First-principles data

Compound & Space group & System & Theory & Remark & Result & measured \\
\hline
Nb2 O6 Sr1 & P21/c, monoclinic & - & DFT-r2SCAN & - & calculated widest gap near the Fermi level 3.504 eV; calculated gap between filled and empty levels 3.504 eV & band gap 4.18 eV (powder, UV-vis diffuse reflectance absorption edge) \\
Fe3 Sb2 Ti2 & R3m, rhombohedral & selenium at the antimony position (13-fold site), 1/8 substitution & DFT-PBEsol & doubtful & substitution energy 0.83 eV & - \\